* ordered Ta0.5Nb2.5CN2 (C2/m): DFT (PBE) energy of formation -0.91 eV/atom
* TaO2 (Pa-3): SevenNet-l3i5 (machine-learned potential) energy of formation -2.35 eV/atom
* ordered MoS0.5SeTe0.5 (P3m1), ordered P3m1 structure with 4% unlike-atom pairs: r²SCAN+D3(BJ) energy of formation -0.68 eV/atom
* Mo3Ga (Cmmm): DFT (PBE) energy of formation 0.01 eV/atom; vs expt.: Mo3Ga (Pm-3n): formation enthalpy = -66.4 kJ/mol (powder, high-temperature direct synthesis calorimetry)
* ordered Hf0.75Zr0.25O2 (P-4m2): MACE-MPA-0 (machine-learned potential) energy of formation -3.64 eV/atom
* HfZrSn2O8 (P2): DFT-LDA (remark: doubtful: it includes the strain energy of another functional's geometry) energy of formation -2.91 eV/atom
* Ga4Te3Se (P-3m1), P-3m1 order with 0% unlike pairs: PET-MAD-S 1.6+D3(BJ) (machine-learned potential) energy of formation -0.48 eV/atom
* Mo3ReS8 (P-6m2): WC (remark: doubtful: it includes the strain energy of another functional's geometry) energy of formation -0.89 eV/atom
* Cu6AlGe (Pmm2): DFT (PBEsol) energy of formation -0.12 eV/atom
* ZrNb2N3 (P4/mmm): revPBE (remark: doubtful: it includes the strain energy of another functional's geometry) energy of formation -1.27 eV/atom
* GaAlAsBi (I212121): r2SCAN meta-GGA energy of formation -0.24 eV/atom
* WAs2 (I4/mmm): DFT (PBE) energy of formation 0.25 eV/atom